Simulation summary

Crystal, Space group, Method, V/N [Å³/atom], lab value
ScInS₃, I4₁/amd, r2SCAN, 23.4, -
Na₂PdS₂, Cmc2₁, r²SCAN+rVV10, 19.5, -
Hg₃SbI₃, Pm, r²SCAN+rVV10, 37.4, -
CsCl-type ZrZn, -, r2SCAN, 18.4, volume = 18.56 Å³/atom (diffraction)
SrYScTe4, P2/m, HSE06, 34.7, -
NaV2O4, Pmmn, HSE06, 12.0, "NaV2O4 (C2/c): volume = 11.58 Å³/atom (293 K, diffraction)"
Pa₃Al, I4/mmm, r2SCAN, 22.8, -
Ti4TaN5, I4/m, r2SCAN, 9.7, -